Calculated properties

Compound, Symmetry, Case, Theory, Result, lab value
orthorhombic Al2InAs2Sb, "Imm2, orthorhombic", -1% axial strain in the [001] direction, r²SCAN, a 4.225 Å; unit-cell parameter b 4.254 Å; unit-cell parameter c 17.74 Å; ρ_calc 4.587 g/cm³; mean nearest-neighbour distance 2.542 Å; shortest center-to-vertex distance in the In coordination polyhedron 2.635 Å, -
cubic ZrHfSrEuO6, "F-43m, cubic", -, GGA-PBE, a 8.305 Å; ρ_calc 7.018 g/cm³; mean nearest-neighbour distance 2.243 Å; shortest center-to-vertex distance in the Zr coordination polyhedron 2.086 Å; maximum first-shell Zr–neighbour separation r_max 2.086 Å, -
Cd2SSe, P3m1, at 0.5 GPa, GGA-PBEsol, a 4.203 Å; unit-cell parameter c 6.864 Å; ρ_calc 5.310 g/cm³; mean nearest-neighbour distance 2.547 Å; shortest center-to-vertex distance in the Se coordination polyhedron 2.606 Å; maximum first-shell Se–neighbour separation r_max 2.635 Å, -
cubic BiRb3, "Fm-3m, cubic", -, r²SCAN, a 9.000 Å; ρ_calc 4.240 g/cm³; mean nearest-neighbour distance 3.897 Å; shortest center-to-vertex distance in the Bi coordination polyhedron 3.897 Å; maximum first-shell Bi–neighbour separation r_max 3.897 Å, "a = 8.98 Å (BiF3 type, high-temperature phase, above 503 K), density = 4.27 g/cm³ (cubic, X-ray density)"
hexagonal Ga2TeSe, "P-6m2, hexagonal", -, PBE+D3(BJ), a 3.934 Å; unit-cell parameter c 16.29 Å; ρ_calc 5.265 g/cm³; mean nearest-neighbour distance 2.516 Å; shortest center-to-vertex distance in the Ga coordination polyhedron 2.439 Å; maximum first-shell Ga–neighbour separation r_max 2.641 Å, -
tetragonal HgCd4Te5, "I-4, tetragonal", +1% (001) biaxial strain, GGA-PBEsol, a 10.37 Å; unit-cell parameter c 6.404 Å; ρ_calc 6.214 g/cm³; mean nearest-neighbour distance 2.816 Å; shortest center-to-vertex distance in the Cd coordination polyhedron 2.815 Å; maximum first-shell Cd–neighbour separation r_max 2.816 Å, -
cubic cadmium(II) sulfide, "F-43m, cubic", -1% axial strain in the [111] direction, GGA-PBE, a 5.908 Å; ρ_calc 4.654 g/cm³; mean nearest-neighbour distance 2.555 Å; shortest center-to-vertex distance in the S coordination polyhedron 2.555 Å; maximum first-shell S–neighbour separation r_max 2.559 Å; mean transverse normal strain 0.295 %, "unstrained CdS (cubic, F-43m): density = 4.82 g/cm³; unstrained CdS (zincblende, F-43m): a = 5.833 Å"
MoSi2-type AlCr2, -, +2% axial strain in the [110] direction, GGA-PBE, a 2.979 Å; unit-cell parameter c 8.588 Å; ρ_calc 5.710 g/cm³; mean nearest-neighbour distance 2.451 Å; shortest center-to-vertex distance in the Cr coordination polyhedron 2.368 Å; maximum first-shell Cr–neighbour separation r_max 2.412 Å, "unstrained AlCr2 (C11b, I4/mmm): a = 3.005, c = 8.648 Å; unstrained AlCr2 (I4/mmm): density = 5.633 g/cm³ (X-ray)"
monoclinic AlGaIn2N4, "Cm, monoclinic", -, GGA-PBEsol, a 11.13 Å; unit-cell parameter b 3.323 Å; unit-cell parameter c 5.754 Å; ρ_calc 6.057 g/cm³; mean nearest-neighbour distance 1.963 Å; β angle of the conventional unit cell 99.96 deg, -
vanadium(IV) oxide(R), -, -1.2% (110) biaxial strain, GGA-PBEsol, a 4.521 Å; unit-cell parameter c 2.772 Å; ρ_calc 4.862 g/cm³; mean nearest-neighbour distance 1.893 Å; shortest center-to-vertex distance in the O coordination polyhedron 1.887 Å; maximum first-shell O–neighbour separation r_max 1.921 Å, "unstrained VO2 (C4 (rutile type), P42/mnm): density = 4.65 g/cm³; unstrained VO2 (rutile, P42/mnm): a = 4.53, c = 2.869 Å (high-temperature tetragonal phase)"
C54 titanium digermanide, -, -, r²SCAN, a 5.030 Å; unit-cell parameter b 8.615 Å; unit-cell parameter c 8.759 Å; ρ_calc 6.759 g/cm³; mean nearest-neighbour distance 2.623 Å; shortest Ti nearest-neighbor distance 2.623 Å, "a = 8.618, b = 5.037, c = 8.796 Å (powder XRD, on the paper's own axes), density = 6.69 g/cm³ (TiSi2 type, X-ray)"
rhombohedral ZrHf3C4, "R-3m, rhombohedral", -1.5% axial strain in the [0001] direction, GGA-PBE, a 3.311 Å; unit-cell parameter c 31.85 Å; ρ_calc 11.12 g/cm³; mean nearest-neighbour distance 2.324 Å; shortest center-to-vertex distance in the C coordination polyhedron 2.320 Å; maximum first-shell C–neighbour separation r_max 2.342 Å, -
HfSnGe2O8, Cmm2, +1.2% biaxial strain in the (010) plane, GGA-PBEsol, a 6.577 Å; unit-cell parameter b 6.514 Å; unit-cell parameter c 6.198 Å; ρ_calc 7.135 g/cm³; mean nearest-neighbour distance 1.945 Å; shortest center-to-vertex distance in the O coordination polyhedron 1.909 Å, -
monoclinic AlGa3N2AsP, "Cm, monoclinic", -1.5% (010) biaxial strain, DFT-LDA, a 6.944 Å; unit-cell parameter b 7.093 Å; unit-cell parameter c 4.886 Å; ρ_calc 5.106 g/cm³; mean nearest-neighbour distance 2.060 Å; shortest center-to-vertex distance in the N coordination polyhedron 1.943 Å, -
monoclinic TaBiCa2O6, "P21/c, monoclinic", -, r²SCAN, a 8.798 Å; unit-cell parameter b 5.442 Å; unit-cell parameter c 5.831 Å; ρ_calc 6.734 g/cm³; mean nearest-neighbour distance 2.110 Å; β angle of the conventional unit cell 90.52 deg, -
rock-salt carborundum, -, +3.6% axial strain in the [111] direction, GGA-PBE, a 4.105 Å; ρ_calc 3.852 g/cm³; mean nearest-neighbour distance 2.053 Å; shortest center-to-vertex distance in the Si coordination polyhedron 2.053 Å; maximum first-shell Si–neighbour separation r_max 2.053 Å; mean transverse normal strain -0.034 %, "unstrained SiC (hexagonal, P63mc): density = 3.2 g/cm³ (300 K)"
rhombohedral Nb2LiNaO6, "R3, rhombohedral", -2.4% axial strain in the [0001] direction, r²SCAN, a 5.363 Å; unit-cell parameter c 13.53 Å; ρ_calc 4.608 g/cm³; mean nearest-neighbour distance 1.953 Å; shortest center-to-vertex distance in the Na coordination polyhedron 2.275 Å; maximum first-shell Na–neighbour separation r_max 2.482 Å, -
2H-tungsten(IV) telluride, "P63/mmc, hexagonal", -, rev-vdW-DF2, a 3.549 Å; unit-cell parameter c 14.12 Å; ρ_calc 9.466 g/cm³; mean nearest-neighbour distance 2.743 Å; shortest center-to-vertex distance in the W coordination polyhedron 2.743 Å; maximum first-shell W–neighbour separation r_max 2.743 Å, WTe2 (Pmn21): density = 9.43 g/cm³
NiAs-type MoN, P63/mmc, -, GGA-PBEsol, a 2.826 Å; unit-cell parameter c 5.640 Å; ρ_calc 9.358 g/cm³; mean nearest-neighbour distance 2.157 Å; shortest center-to-vertex distance in the N coordination polyhedron 2.157 Å; maximum first-shell N–neighbour separation r_max 2.157 Å, "MoN (phase not stated): density = 9180 kg/m³, or 9.18 g/cm³"
orthorhombic CSi5, "Imm2, orthorhombic", at 2 gigapascals, GGA-PBEsol, a 3.512 Å; unit-cell parameter b 10.76 Å; unit-cell parameter c 5.061 Å; ρ_calc 2.646 g/cm³; mean nearest-neighbour distance 2.048 Å, -
tetragonal Ba2InNbO6 (barium indium niobate), "P4/mmm, tetragonal", -, r²SCAN, a 4.141 Å; unit-cell parameter c 8.430 Å; ρ_calc 6.645 g/cm³; mean nearest-neighbour distance 2.183 Å, -
MoSeTe, P3m1, -, rev-vdW-DF2, a 3.424 Å; unit-cell parameter c 27.16 Å; ρ_calc 7.290 g/cm³; mean nearest-neighbour distance 2.627 Å; shortest center-to-vertex distance in the Te coordination polyhedron 2.717 Å; maximum first-shell Te–neighbour separation r_max 2.729 Å, -
trigonal ScGe2SbTe5, "P3m1, trigonal", -0.8% axial strain in the [1-100] direction, rev-vdW-DF2, a 4.191 Å; unit-cell parameter c 17.10 Å; ρ_calc 6.034 g/cm³; mean nearest-neighbour distance 2.921 Å; shortest center-to-vertex distance in the Sb coordination polyhedron 2.964 Å; maximum first-shell Sb–neighbour separation r_max 3.263 Å, -
rock-salt titanium(III) nitride, -, -, GGA-PBE, a 4.247 Å; ρ_calc 5.366 g/cm³; mean nearest-neighbour distance 2.123 Å; shortest center-to-vertex distance in the Ti coordination polyhedron 2.123 Å; maximum first-shell Ti–neighbour separation r_max 2.123 Å, "a = 4.24 Å (rock salt, 300 K), density = 5.4 g/cm³ (face-centred cubic, 298 K)"